KAs4O6Br (P6/mmm) by DFT (r2SCAN) => density 3.941 g/cm^3, mean nearest-neighbour (NN) spacing 2.065 Å, unit-cell parameter a 5.272 Å, c-axis length 9.009 Å, avg. NN distance at the Br site (24 neighbors) 3.729 Å [measured: a = 5.26, c = 8.97 Å (diffraction)]
Ti2PbO5 (C2, No. 5) by hybrid DFT (HSE06) => density 6.448 g/cm^3, mean nearest-neighbour (NN) spacing 1.904 Å, unit-cell parameter a 16.98 Å, lattice parameter b 3.831 Å, c-axis length 9.302 Å, lattice angle β of the conventional cell 102.2 deg
VCr2 (Fd-3m) by DFT (PBEsol) => density 7.063 g/cm^3, mean nearest-neighbour (NN) spacing 2.479 Å, unit-cell parameter a 6.630 Å, avg. NN distance at the V site (16 neighbors) 2.779 Å
GaSe (P63/mmc) by r²SCAN+D3(BJ) => density 5.099 g/cm^3, mean nearest-neighbour (NN) spacing 2.643 Å, unit-cell parameter a 4.577 Å, c-axis length 5.337 Å, shortest interatomic distance involving Ga 2.643 Å [measured: GaSe (hexagonal, P63/mmc): density = 5.03 g/cm³]
Cr5Re (P2/m, No. 10) by DFT (r2SCAN) (remark: doubtful) => density 9.594 g/cm^3, mean nearest-neighbour (NN) spacing 2.546 Å, mean Re–neighbor distance (8 nearest neighbors) 2.565 Å
SiGa (Amm2, No. 38) by DFT (PBEsol) => density 4.966 g/cm^3, mean nearest-neighbour (NN) spacing 2.522 Å, unit-cell parameter a 2.707 Å, lattice parameter b 10.21 Å, c-axis length 9.465 Å, average distance from the Ga site to its first coordination shell 2.692 Å
LuScB2O6 (R-3) by DFT (r2SCAN) => density 5.243 g/cm^3, mean nearest-neighbour (NN) spacing 1.541 Å, unit-cell parameter a 4.851 Å, c-axis length 15.74 Å, mean Lu–neighbor distance (6 nearest neighbors) 2.245 Å, mean Sc–neighbor distance (6 nearest neighbors) 2.126 Å
Be2RuH6 (Fm-3m) by DFT (r2SCAN) => density 3.781 g/cm^3, mean nearest-neighbour (NN) spacing 1.742 Å, unit-cell parameter a 6.035 Å, avg. NN distance at the Be site (12 neighbors) 2.137 Å
Mg4RbSb3 (R-3m, No. 166) by DFT (r2SCAN) => density 3.609 g/cm^3, mean nearest-neighbour (NN) spacing 2.916 Å, unit-cell parameter a 4.739 Å, c-axis length 38.88 Å, avg. NN distance at the Rb site (6 neighbors) 3.748 Å
ZrNiCuAl (P-3m1) by DFT (r2SCAN) => density 6.707 g/cm^3, mean nearest-neighbour (NN) spacing 2.513 Å, unit-cell parameter a 4.141 Å, c-axis length 8.018 Å, avg. NN distance at the Cu site (11 neighbors) 2.678 Å
Nb2Ti2C3 (I4/mmm, No. 139) by DFT (r2SCAN) => density 6.167 g/cm^3, mean nearest-neighbour (NN) spacing 2.145 Å, unit-cell parameter a 4.404 Å, c-axis length 8.819 Å, avg. NN distance at the Nb site (5 neighbors) 2.178 Å
Ga4AsBi3 (I-42m, No. 121) by DFT (r2SCAN) => density 6.915 g/cm^3, mean nearest-neighbour (NN) spacing 2.588 Å, unit-cell parameter a 6.180 Å, c-axis length 12.33 Å, avg. NN distance at the Bi site (4 neighbors) 2.738 Å
Ta4P4TeSe3 (C2) by DFT (r2SCAN) => density 9.244 g/cm^3, mean nearest-neighbour (NN) spacing 2.594 Å, unit-cell parameter a 6.104 Å, lattice parameter b 12.44 Å, c-axis length 6.098 Å, lattice angle β of the conventional cell 109.8 deg
AgLaMg4 (P4/mmm, No. 123) by DFT (r2SCAN) => density 4.041 g/cm^3, mean nearest-neighbour (NN) spacing 3.045 Å, unit-cell parameter a 3.404 Å, c-axis length 12.20 Å, avg. NN distance at the La site (12 neighbors) 3.468 Å
VZr (P4/nmm, No. 129) by DFT (r2SCAN) => density 6.490 g/cm^3, mean nearest-neighbour (NN) spacing 2.738 Å, unit-cell parameter a 3.198 Å, c-axis length 7.115 Å, avg. NN distance at the V site (13 neighbors) 2.901 Å
BaPtSn3 (I4mm) by DFT (r2SCAN) => density 8.428 g/cm^3, mean nearest-neighbour (NN) spacing 2.862 Å, unit-cell parameter a 4.934 Å, c-axis length 11.15 Å, average distance from the Sn site to its first coordination shell 2.923 Å [measured: a = 4.85 Å (single crystal, single-crystal X-ray diffraction)]
Au2Y3 (Cmmm, No. 65) by DFT (r2SCAN) => density 8.220 g/cm^3, mean nearest-neighbour (NN) spacing 2.965 Å, unit-cell parameter a 4.651 Å, lattice parameter b 15.18 Å, c-axis length 3.779 Å, avg. NN distance at the Au site (9 neighbors) 3.014 Å
CsRb2InBrCl3 (Pm) by DFT (r2SCAN) => density 3.273 g/cm^3, mean nearest-neighbour (NN) spacing 3.235 Å, unit-cell parameter a 8.216 Å, lattice parameter b 4.765 Å, c-axis length 8.299 Å, lattice angle β of the conventional cell 109.2 deg
In2Al3Sb5 (R3m) by DFT (r2SCAN) => density 4.823 g/cm^3, mean nearest-neighbour (NN) spacing 2.702 Å, unit-cell parameter a 4.471 Å, c-axis length 54.84 Å, avg. NN distance at the Al site (4 neighbors) 2.703 Å
MoCr2Nb2Ta (Cmmm, No. 65) by DFT (r2SCAN) => density 10.17 g/cm^3, mean nearest-neighbour (NN) spacing 2.624 Å, unit-cell parameter a 3.170 Å, lattice parameter b 4.560 Å, c-axis length 12.80 Å, avg. NN distance at the Cr site (8 neighbors) 2.686 Å
La6TlIn3 (Pmm2) by DFT (r2SCAN) => density 7.066 g/cm^3, mean nearest-neighbour (NN) spacing 3.145 Å, unit-cell parameter a 5.303 Å, lattice parameter b 8.275 Å, c-axis length 7.403 Å, mean In–neighbor distance (9 nearest neighbors) 3.372 Å
Cu2Si (Immm, No. 71) by DFT (r2SCAN) => density 7.193 g/cm^3, mean nearest-neighbour (NN) spacing 2.463 Å, unit-cell parameter a 2.738 Å, lattice parameter b 3.537 Å, c-axis length 7.399 Å, shortest interatomic distance involving Cu 2.463 Å
SnCu2Y (Fm-3m, No. 225) by DFT (r2SCAN) => density 7.771 g/cm^3, mean nearest-neighbour (NN) spacing 2.853 Å, unit-cell parameter a 6.589 Å, avg. NN distance at the Cu site (14 neighbors) 3.042 Å
ZnLi3 (I4/mmm, No. 139) by DFT (r2SCAN) => density 2.187 g/cm^3, mean nearest-neighbour (NN) spacing 2.808 Å, unit-cell parameter a 4.172 Å, c-axis length 7.522 Å, avg. NN distance at the Li site (12 neighbors) 2.856 Å